TiO2-OI (Pbca): theory against experiment

### Volume
| source | value | notes |
|---|---|---|
| r2SCAN | 9.59 Å³/atom | calculated |
| HSE06+D3 | 9.28 Å³/atom | calculated |
| HSE06 | 9.5 Å³/atom | calculated |
| r²SCAN+U | 9.29 Å³/atom | calculated |
| r²SCANh | 9.5 Å³/atom | calculated |
| expt. | 10.72 Å³/atom | diffraction |

### Static dielectric constant
| source | value | notes |
|---|---|---|
| HSE06 | 29.7 | calculated |
| r²SCANh | 30 | calculated |
| expt. | 80 | brookite, natural mineral sample |

### Formation energy
| source | value | notes |
|---|---|---|
| HSE06 | -3.123 eV/atom | calculated |
| r²SCAN+U | -3.214 eV/atom | calculated |
| r²SCANh | -3.306 eV/atom | calculated |
| r2SCAN | -3.27 eV/atom | calculated |
| HSE06+D3 | -3.155 eV/atom | calculated |
| expt. | -941.8 kJ/mol, or -3.254 eV/atom | formation enthalpy, brookite, 298 K |

### Band gap
| source | value | notes |
|---|---|---|
| HSE06 | 3.62 eV | calculated |
| r²SCANh | 3.37 eV | calculated |
| HSE06+D3 | 3.72 eV | calculated |
| r2SCAN | 2.48 eV | calculated |
| r²SCAN+U | 2.77 eV | calculated |
| expt. | 3.2 eV | brookite |
| expt. | 3.0 eV | brookite |
| expt. | 3.3 eV | brookite |

### Density
| source | value | notes |
|---|---|---|
| r²SCAN+U | 4.76 g/cm³ | calculated |
| r²SCANh | 4.65 g/cm³ | calculated |
| HSE06+D3 | 4.76 g/cm³ | calculated |
| r2SCAN | 4.61 g/cm³ | calculated |
| HSE06 | 4.66 g/cm³ | calculated |
| expt. | 4.17 g/cm³ | brookite, given as relative density |
| expt. | 4.1 g/cm³ | brookite, specific gravity |